## WMoSe2Te2 in P3m1
GGA-PBEsol results
theoretical widest band gap in the vicinity of the Fermi level: 0.536 eV
theoretical HOMO-LUMO gap: 0.536 eV

## orthorhombic TaWSe₄ in Pmmn, nanosheet, thickness 1 layer
PBE+D3(BJ) results
cleaving energy: 0.6 J/m²

## BeGeAs2 in P3m1
GGA-PBEsol results
a-axis lattice constant: 3.808 Å
lattice parameter c: 6.287 Å
crystal density: 4.869 g cm⁻³
mean distance to the closest neighbouring atom: 2.302 Å
shortest interatomic distance: 2.240 Å

## alpha-CuInSe₂
MACE-MPA-0 (machine-learned potential) results
mean atomic volume: 25 Å^3/atom
measured: volume = 24.30 Å³/atom (293 K, diffraction)

## rhombohedral Ca₂NI in R3̄m, (112̄0)-oriented surface, 5.6 Å slab
GGA-PBE results
remark: doubtful: it includes the strain energy of another functional's geometry
γ_surf: 0.6 J/m²

## rhombohedral PbSnS₂ in R3̄m
HSE results
theoretical minimum vertical band gap: 0.376 eV

## tetragonal ordered CdSe₀.₅S₀.₅ in P4/mmm
GGA-PBEsol results
isotropic shear modulus μ (Hill approximation): 36.44 GPa
polycrystalline Young's modulus (Hill): 94.70 GPa
CdS–CdSe mixing energy (Fm3̄m endmembers as reference): 18.33 meV atom⁻¹
Poisson's ratio (Voigt–Reuss–Hill average): 0.299
longitudinal wave speed cL in a polycrystal: 4.392 km/s
transverse sound velocity vt of the polycrystalline aggregate: 2.351 km/s

## monoclinic ordered InSe₀.₇₅S₀.₂₅ in Cm, nanosheet, thickness 1 layer
PBE+D3(BJ) results
effective mass of electrons: 0.20 m0

## hexagonal Zr₃Al in P6₃/mmc, (0001)-oriented surface, 7.5 Å slab
AM05 results
vacuum work function: 3.5 eV

## tetragonal Nb₂Cr₂CN in P4mm
PET-OMat-S (machine-learned potential) results
formation energy: -0.5 eV per atom

## lautite (CuAsS), (100)-oriented surface, 11.4 Å slab
r²SCAN results
remark: doubtful: it includes the strain energy of another functional's geometry
γ_surf: 0.4 J/m²

## rhombohedral Ca₂N in R3̄m, (112̄0)-oriented surface, 8.9 Å slab
r²SCAN results
density of states within about 0.2 eV of the Fermi energy: 0.308 states/eV per atom

## hexagonal Mn₃Sn in P6₃/mmc, (0001)-oriented surface, 4.2 Å slab
GGA-PBE results
density of states within about 0.2 eV of the Fermi energy: 1.253 states/eV per atom
spin polarization around the Fermi energy: 14.39 %
maximum spin magnetic moment on a single atom: 3.041 Bohr magnetons

## Mg4SiGe in R-3m
LDA results
remark: doubtful: the gap is so narrow that the bands may be crossed or inverted
theoretical bandgap energy: 0.1 eV

## tetragonal PbSiGe₂ in P4̄m2, Ga-for-Pb substitution (Ga_Pb), 12.5% Ga-doped
AM05 results
remark: doubtful
density of states within about 0.4 eV of the Fermi energy: 0.154 states/eV per atom

## hexagonal ordered InGa₀.₅Al₀.₅O₃ in P6̄m2, neutral Ga on the In site (Ga_In), 30-atom host supercell, chemical potentials taken from the elemental phases
GGA-PBEsol results
E_form: -0.4 eV